Simulation summary

- HfSnS4 (P2/m, #10), 2D sheet, 2L: r2SCAN+D3(BJ) calculated bandgap 0.64 eV
- (001)-oriented columbite TiO2 surface, 9.9 Å thick: DFT (PBE) calculated bandgap 2.53 eV; vs observed: TiO2 (Pbcn): band gap 3.18 eV (powder, nanostructure, valence-loss EELS and UV-VIS diffuse reflectance)